Simulation summary

ZrIrSi (space group Pnma) by r²SCAN => unit cell dimension a 6.568 Å, b-axis lattice constant 3.962 Å, length of lattice vector c 7.395 Å, density 10.75 g/cm³, average distance from each atom to its closest neighbor 2.566 Å; vs experiment: a = 6.557, b = 3.942, c = 7.413 Å (orthorhombic Co2Si-type, Pnma setting, powder X-ray diffraction, on the paper's own axes)
Ba6NiAu (space group P-31c) by BEEF-vdW => calculated energy band gap 0.00 eV